Simulation summary

Compound	Symmetry	System	Theory	Remark	Result	experimental value
tetragonal V$_{6}$Ga$_{2}$C (vanadium gallium carbide)	I4/mmm	(101)-oriented surface, 4.4 Å thick film	SG4	doubtful: it includes the strain energy of another functional's geometry	specific surface energy 2.46 J m⁻²	-
tetragonal ordered ZnSn$_{0.5}$Si$_{0.5}$As$_{2}$	I-4	Cu replacing Zn (site 1 of 2), 1/8 substitution	HSE	doubtful: it includes the strain energy of another functional's geometry	energy of substitution 1.24 eV	-
monoclinic ZrSe$_{3}$ (zirconium selenide)	P2$_{1}$/m	-	HSE06+D3	-	a-axis length 5.401 Å; b-axis lattice constant 3.747 Å; c lattice constant 9.649 Å; ρ 5.626 g cm⁻³; average nearest-neighbour interatomic distance 2.527 Å; average distance from Zr to its 8 nearest neighbors 2.767 Å	a = 5.415, b = 3.753, c = 9.473 Å (295 K, powder X-ray diffraction, on the paper's own axes)
monoclinic ordered CdS$_{0.6}$Se$_{0.4}$	Cm	P replacing S (site 1 of 2), 1/9 substitution	DD-RSH-CAM	-	calculated E$_{LUMO}$ − E$_{HOMO}$ 0.000 eV	-
cubic Pb$_{2}$AlNbO$_{6}$ (lead aluminum niobium oxide)	Fm-3m	Sn replacing Pb, 1/8 substitution	r2SCAN+rVV10	doubtful: the cell isn't fully relaxed	energy of substitution 0.62 eV	-
CaMgIn	P4/nmm	(100) surface, 17.8 Å film	HISS	doubtful: it includes the strain energy of another functional's geometry	specific surface energy 0.77 J m⁻²	-
Mo3VS2Se6	Pm	-	rev-vdW-DF2	-	V/N 19.6 Å^3/atom	-
monoclinic Ti$_{3}$InN (titanium indium nitride)	C2/m	Si replacing In, 1/6 substitution	PET-MAD-S 1.6 (machine-learned potential)	-	energy of substitution -0.71 eV	-
monoclinic ordered Cd$_{0.5}$Hg$_{0.5}$Te	P2$_{1}$/c	nanosheet, 3L	rVV10	-	energy of cleavage 0.46 J m⁻²	-
GdCuO2	P63/mmc	Sc substituting for Gd, 1 in 8	HSE	-	calculated largest gap near E$_{F}$ 3.713 eV; calculated E$_{LUMO}$ − E$_{HOMO}$ 3.713 eV; total spin magnetic moment of the cell 49 μ_B; largest on-site spin moment 6.926 μ_B	-
double perovskite NaLa$_{2}$RuO$_{6}$	-	Ba replacing La, 1/8 substitution	r²SCAN	not the ground state	calculated largest gap near E$_{F}$ 0.954 eV; calculated E$_{LUMO}$ − E$_{HOMO}$ 0.000 eV	-
monoclinic Ta$_{2}$W$_{4}$GaB$_{7}$ (tantalum tungsten gallium boride)	C2	-	PET-OMAD-S (machine-learned potential)	-	modulus of rigidity (Hill average) 147.6 GPa; polycrystalline Young's modulus (Hill) 375.5 GPa; highest Γ-point phonon frequency of the simulation cell 735.8 cm⁻¹; Poisson's ratio ν$_{H}$ in the Hill approximation 0.273; isotropic aggregate V$_{P}$ 5.805 km/s; polycrystalline transverse sound velocity 3.246 km/s	-
trigonal YSc$_{3}$In$_{2}$N$_{6}$ (yttrium scandium indium nitride)	P3m1	neutral Y-on-In antisite (site 1 of 2), 48-atom host supercell	HSE	-	calculated largest gap near E$_{F}$ 1.573 eV; calculated E$_{LUMO}$ − E$_{HOMO}$ 1.573 eV	-
Li3WO3F3	R3	-	GGA-PBEsol	-	C44 28.22 GPa; highest Γ-point phonon frequency of the simulation cell 932.3 cm⁻¹; Poisson's ratio ν$_{H}$ in the Hill approximation 0.270; isotropic aggregate V$_{P}$ 4.727 km/s; polycrystalline transverse sound velocity 2.654 km/s; Debye temperature from elastic constants 404.3 K	-
Mg3CdSeTe3	Amm2	-	PET-OMAD-S+D3(BJ) (machine-learned potential)	-	V/N 30.6 Å^3/atom	-
trigonal ordered BaIn$_{0.25}$Ga$_{0.75}$Bi	P3m1	-	GGA-PBEsol	-	formation energy referenced to the P3m1 phases of BaGaBi and BaInBi 3.633 meV/atom	-
Li3IrO4	P-1	-	GW (G₀W₀@r2SCAN)	-	calculated E$_{LUMO}$ − E$_{HOMO}$ 2.009 eV	-
NbMo3Se4Te4	P3m1	-	LDA	-	density of electronic states g(E) within roughly 0.4 eV on either side of the Fermi level 0.353 states/eV per atom	-
rhombohedral Ti$_{4}$C$_{3}$O	R-3m	-	LDA	doubtful: it includes the strain energy of another functional's geometry	formation energy from the elements -1.47 eV atom⁻¹	-
monoclinic AgCd$_{2}$GaS$_{2}$Se$_{2}$	Cm	Te replacing Se (next to 3 Cd and 1 Ga), 1/8 substitution	PET-OMat-S+D3(BJ) (machine-learned potential)	-	energy of substitution 0.64 eV	-
orthorhombic La$_{2}$NiS (lanthanum nickel sulfide)	Cmcm	(001)-oriented surface, 6.2 Å thick film	GGA-PBEsol	-	workfunction 2.88 eV	-
tetragonal Ca$_{3}$MgO$_{4}$ (calcium magnesium oxide)	P4/mmm	neutral Mg-on-Ca antisite (site 2 of 2), 32-atom supercell, referenced to the pure elements	LDA	doubtful: it includes the strain energy of another functional's geometry	E$_{form}$ 1.31 eV	-
orthorhombic ordered W$_{0.5}$Mo$_{0.5}$Te$_{2}$	Cmm2	nanosheet, 2L	MS1	-	E$_{vac}$ − E$_{CBM}$ 3.79 eV	-
triclinic Cd$_{6}$SeTe$_{5}$	P1	I replacing Se, 1/4 substitution	SevenNet-0 (machine-learned potential)	-	energy of substitution 0.04 eV	-
monoclinic Pb$_{2}$HgO$_{2}$Cl$_{2}$	C2/m	(110)-oriented surface, 11.0 Å thick film	r²SCAN	-	specific surface energy 0.38 J m⁻²	-
intermetallic Au$_{5}$Cu$_{4}$	-	(001)-cut slab, ~7 Å thick, outermost Au replaced by Li	GGA-PBEsol	doubtful: the result may have an error that comes from the set-up or the analysis	shortest interatomic distance between a substituted site and the remainder of the film 2.561 Å	-
rhombohedral Cs$_{2}$BrClF$_{12}$	R-3	-	SevenNet-0 (machine-learned potential)	-	formation energy from the elements -1.38 eV atom⁻¹	-
CV$_{2}$	-	(110)-cut slab, ~7 Å thick, outermost V replaced by Ti	HSE	-	workfunction 2.71 eV	-
rutile NiF$_{2}$	-	Sb replacing Ni, 1/8 substitution	r²SCAN	doubtful: the moment doesn't fit the electron count, so bands are partly filled on this k-mesh	total spin magnetic moment of the cell 1.899 μ_B; largest on-site spin moment 1.691 μ_B	-
tetragonal ordered ZnSn$_{0.5}$Si$_{0.5}$P$_{2}$	I-4	Se replacing P, 1/16 substitution	HSE	-	calculated E$_{LUMO}$ − E$_{HOMO}$ 0.000 eV	-
tetragonal Cs$_{2}$MnF$_{2}$Cl$_{4}$	I4/mmm	neutral F monovacancy, 36-atom host supercell	GGA-PBEsol	-	calculated E$_{LUMO}$ − E$_{HOMO}$ 0.344 eV	-
tetragonal ordered Mg$_{0.125}$Zn$_{0.875}$O	I-42m	neutral Li interstitial, 32-atom host supercell	HSE	-	calculated largest gap near E$_{F}$ 2.450 eV; calculated E$_{LUMO}$ − E$_{HOMO}$ 0.000 eV	-